Crystal	Symmetry	Case	Functional	Remark	Result	expt.
Au5Ta	C2/m, monoclinic	at a pressure of 6 GPa	r2SCAN	-	unit-cell parameter a 12.23 angstrom; b 2.852 angstrom; c-axis lattice parameter 6.046 angstrom; density 18.96 g/cc; mean NN distance 2.823 angstrom; distance from gold to the closest atom in its first coordination shell 2.807 angstrom	-
BrGaO4Sb2	P4/mmm, tetragonal	-	PBEsol	-	lowest zone-center optical phonon frequency (negative if imaginary) -91.37 cm⁻¹; average ε_∞ 6.859; strong-absorption onset (α = 10 μm⁻¹) 2.873 eV; reflectance R at λ = 589 nm 24.58 %; refractive index at 589 nm 2.964; k (589 nm) 0.075	-
NaO2Tb	I41/amd, tetragonal	+1% equibiaxial strain in (001), other strain components zero	PBEsol	-	computed band gap 0.20 eV	-
Mn2Se4Sn	P2/m, monoclinic	-	HSE06	-	computed lowest direct band-gap energy E_dir 1.319 eV; largest atomic spin magnetic moment 4.581 μ_B	-
CuSnTa6	Pm-3, cubic	-	r2SCAN	doubtful: the average over energy may be far from the value at the Fermi level itself, and can even change the other way	electronic density of states near the Fermi level (within about 0.2 eV) 1.274 states/eV per atom	-
Cu4ZrTe4	I-42m	-	PET-OMAD-S (machine-learned potential)	-	C44 28.49 GPa; VRH Poisson's ratio 0.303; longitudinal sound speed in the polycrystalline material 3.781 km/s; aggregate shear-wave velocity V_S 2.009 km/s; Debye temperature from elastic constants 231.3 K	-
Cu2POF5	Imm2	-	PBEsol	-	formation energy from the elements -1.69 eV/atom	-
CuLaS3Sn	P21/m, monoclinic	-	PBEsol	-	lowest zone-center optical phonon frequency (negative if imaginary) 44.10 cm⁻¹; average ε_∞ 9.448; orientationally averaged refractive index in the long-wavelength limit 3.074	-
Zr3ZnGa3Ge2	P-62m	-	MACE-MPA-0 (machine-learned potential)	-	mean atomic volume 17.7 Å³ per atom	-
CdNa2SnTe4	I-4, tetragonal	-	AM05+U	-	mean atomic volume 38.5 Å³ per atom	-
Cu2MgSeSnTe3	Cm, monoclinic	-	HSE06	-	computed lowest direct band-gap energy E_dir 0.939 eV; hole effective mass (harmonic mean over directions) 0.257 m_e	-
IrO2	P42/mnm, tetragonal	-1.2% isotropic strain within the (110) plane	r2SCAN	-	mean atomic volume 10.4 Å³ per atom	unstrained IrO2 (P42/mnm): volume 10.68 Å³/atom (diffraction)
Al2BGa3P6	Pmm2, orthorhombic	-	HSE06	doubtful: it includes the strain energy of another functional's geometry	formation energy from the elements -0.45 eV/atom	-
ordered Zr0.5Ti0.5O2	C2, monoclinic	-3% isotropic strain within the (001) plane	r2SCAN	-	computed lowest direct band-gap energy E_dir 3.124 eV	unstrained Zr0.5Ti0.5O2 (alloy, Pbcn): band gap 3.65 eV (diffuse reflectance at room temperature)
Sn2Bi2Te5	P-3m1	-	LDA	-	C13 29.68 GPa; C33 56.06 GPa; C44 39.84 GPa; VRH Poisson's ratio 0.232	-
Ti4WRu3	P4/mmm	-	PBEsol	-	bulk modulus B_0 226 GPa	-